F1 Ge1 N1 Sn1 Sr6 [F-43m, cubic] / GW (G₀W₀@r²SCAN) / calculated band gap 0.44 eV
orthorhombic SiS2 [Ibam], +1.5% uniaxial strain along [100] / optPBE-vdW / volume 25.6 Å³ per atom [observed: unstrained SiS2 (Ibam): volume 24.96 Å³/atom (diffraction)]
Sc3MgO [Pm-3m] / r²SCAN / volume 18.0 Å³ per atom
Cu2 Mg1 Si2 Sr1 [P-3m1, trigonal] / HSE06 / density of states within about 0.2 eV of the Fermi level 0.335 states/eV per atom / shear modulus (Hill average) 49.60 GPa / Young's modulus (Hill average) 120.7 GPa / elastic constant C11 169.4 GPa / elastic constant C12 37.24 GPa / elastic constant C13 33.70 GPa
Ba1 F6 Li1 Zn1 [P312, trigonal] / vdW-DF-cx / volume 14.7 Å³ per atom
Co2PdSn4 [R-3m] / MGGAC / density of states within about 0.2 eV of the Fermi level 0.557 states/eV per atom
Hf4 Ru1 [I4/m, tetragonal] / PBEsol / energy of formation -0.27 eV per atom
Al1 B1 N2 [R3m, rhombohedral], +1.5% [0001] uniaxial strain / r²SCAN / lattice constant a 2.842 Å / lattice constant c 28.32 Å / density 3.311 g/cm³ / mean distance to the nearest neighbour 1.663 Å / shortest distance from Al to its first shell of neighbours 1.804 Å / longest distance from Al to its first shell of neighbours 1.900 Å
Ga4 Hf4 Mo3 V1 [I-42m, tetragonal] / PBEsol / density of states within about 0.4 eV of the Fermi level 0.562 states/eV per atom / energy of mixing from HfVGa and HfMoGa in the P4/nmm structure -17.94 meV/atom
K1 Na2 P1 [R3m, rhombohedral] / WC / volume 30.0 Å³ per atom
Al1 As1 Ga3 Sb3 [Cm, monoclinic] / HSE06 / volume 27.4 Å³ per atom
Au1 Cu1 In1 Pd1 [Pmmm, orthorhombic] / PBEsol / lowest optical phonon at the zone centre (negative if imaginary) 77.12 cm⁻¹ / electron-phonon coupling constant λ 0.316 / electrons' mean free path at 300 K 14.54 nm
HfNi5 [Cmmm] / HSE06 (remark: without LO-TO splitting) / top optical phonon 259 cm⁻¹
TeSe2 [C2] / HSE06+D3(BJ) / calculated smallest direct gap 1.293 eV
As1 V1 Zr1 [Fmmm, orthorhombic] / PBEsol / volume 16.2 Å³ per atom
Ta1 Ti2 W5 [C2/m, monoclinic], under biaxial strain of +4.5% in the (001) plane / PBEsol / volume 16.5 Å³ per atom